At the r2SCAN level, the (010) ordered In0.4Ga0.6As0.6Sb0.4 surface in Cm (6.4 Å thick layer) shows an ionization potential of 5.00 eV.
According to r2SCAN+D3(BJ), the (010) ordered In0.5Ga1.5NAs surface in Cm (5.4 Å thick layer) has an ionization potential of 5.11 eV.
At the HSE12s level, the (010) InAgMgSe3 surface in Cm (4.2 Å thick layer) shows an ionization potential of 6.39 eV.
According to r2SCAN, a neutral zirconium vacancy (VZr) in a sheet of SnZrS4 (36-atom supercell) (remark: doubtful) has an ionization potential of 6.63 eV.
At the PBEsol level, the (100) surface of zircon-type LuVO4 in I41/amd (7.0 Å film) shows an ionization potential of 7.44 eV.
According to mBEEF, the (110) SnSe surface in I4/mmm (9.1 Å thick layer) has an ionization potential of 4.65 eV. Measurements on SnSe (orthorhombic (GeS-type, Pnma)) find an ionisation energy of 4.92 eV ((100) face, XPS secondary cut-off).
At the PBEsol level, the (11-20) ordered Cs0.5K0.5ZnAs surface in P-3m1 (8.4 Å thick layer) shows an ionization potential of 3.55 eV.
According to HSE06@PBE, an ultrathin sheet of stibnite Sb2S3 (N = 2 layers) has an ionization potential of 5.83 eV.